How well do first-principles methods describe SmVO3 (Pm-3m)?

Volume. Calculations give 12.01 Å³/atom with PET-OMat-S (machine-learned potential) and 10.97 Å³/atom with DFT-PBEsol. In the lab it is 11.77 Å³/atom (diffraction).

Lattice constant a. Calculations give 3.799 Å with DFT-PBEsol. Experiment gives 3.89 Å (diffraction).